Calculated properties

Crystal & Symmetry & System & Functional & Remark & Volume [Å³/atom] & measured \\
\hline
Cs2CaMgAs2 & #115 & - & HISS & - & 33.8 & - \\
NiAs-type magnesium selenide & - & - & PBEsol & - & 20.3 & - \\
fluorite-type barium dibromide & - & - & PBEsol+D3 & - & 36.4 & BaBr2 (Pnma): volume 33.90 Å³/atom (diffraction) \\
IrPdCuGa & F-43m & - & HSE06 & - & 13.5 & - \\
TaRh2 & #65 & +0.8% biaxial strain parallel to (001) & HSE06 & - & 14.9 & - \\
TiLiB & #63 & - & BEEF-vdW & doubtful: it relaxed to a cell whose proportions differ from the given one's by over 8% & 12.5 & - \\
BaAuZn2 & #166 & - & vdW-DF-cx & - & 24.0 & - \\
tungsten(IV) sulfide & #166 & - & optB86b-vdW & - & 17.8 & WS2 (R3m): volume 17.74 Å³/atom (diffraction) \\
In3GaTe4 & #63 & - & HISS & - & 32.3 & - \\
CdZnSeTe & #24 & at 4 gigapascals & PBEsol & - & 26.1 & - \\
SrCa2LiN & #123 & - & PBEsol & - & 25.9 & - \\
Ba2MgIn3 & #8 & -1.5% biaxial strain parallel to (001) & HSE06 & - & 32.4 & - \\